Calculated properties

crystal	space group	case	observed	theory	remark	result
GeZnO2	P3m1	-	-	PBE	doubtful	direction-averaged hole mass mh (harmonic mean) 0.693 m_0
InF3 (indium fluoride)	Pm-3m	-3.6% biaxial strain in (001), no Poisson relaxation	-	PBEsol	doubtful	direction-averaged hole mass mh (harmonic mean) 0.836 m_0
Mg2ZnO3	P-3m1	-	-	AM05+U	-	direction-averaged hole mass mh (harmonic mean) 1.139 m_0
ordered InGa0.5Al0.5O3	R3	-	-	PW91	doubtful	direction-averaged hole mass mh (harmonic mean) 1.947 m_0
MnPbCl6	R3	-	-	LDA	-	direction-averaged hole mass mh (harmonic mean) 2.652 m_0; largest atomic spin magnetic moment 2.723 μB
Bi3InS3Se3	R3m	-	-	revPBE+D3(BJ)	-	direction-averaged hole mass mh (harmonic mean) 0.582 m_0
Li2W2O7 (lithium ditungstate)	P-1	-	-	GLLB-SC	doubtful	direction-averaged hole mass mh (harmonic mean) 5.831 m_0
ordered In0.75Al0.25P0.25As0.75	R3m	+1.5% equibiaxial strain in (0001)	-	PBE+D3(BJ)	-	direction-averaged hole mass mh (harmonic mean) 0.080 m_0
Sn2Zn3O5	Imm2	-	-	r²SCAN	-	direction-averaged hole mass mh (harmonic mean) 1.028 m_0
ordered Ba0.5Sr0.5TeO3	Pm	-	-	LDA	-	direction-averaged hole mass mh (harmonic mean) 0.585 m_0
defect chalcopyrite mercury gallium selenide	-	+0.75% [001] uniaxial strain	-	PBE	-	direction-averaged hole mass mh (harmonic mean) 0.235 m_0
Rb2FCl	P4/mmm	-	-	PBEsol	doubtful	direction-averaged hole mass mh (harmonic mean) 4.177 m_0
zinc-blende gallium arsenide	F-43m	-2% equibiaxial strain in (001)	unstrained GaAs (F-43m): hole mass 0.47 m_e	PBE	doubtful: the gap is so narrow that the bands may be inverted	direction-averaged hole mass mh (harmonic mean) 0.041 m_0
ordered MgHf0.5Ti0.5O3	Fm-3m	-	-	LDA	doubtful	direction-averaged hole mass mh (harmonic mean) 1.475 m_0
OsSbSe	P2_1/c	+2.4% equibiaxial strain in (001)	-	LDA	-	direction-averaged hole mass mh (harmonic mean) 0.956 m_0; strain energy 23.52 meV/atom; ⟨σ∥⟩ (tension positive) 7.689 GPa
double perovskite LiLa2RuO6	-	-	ordered moment 2.2 μB (powder, for Ru, neutron diffraction)	PBE	-	direction-averaged hole mass mh (harmonic mean) 2.267 m_0; largest atomic spin magnetic moment 1.482 μB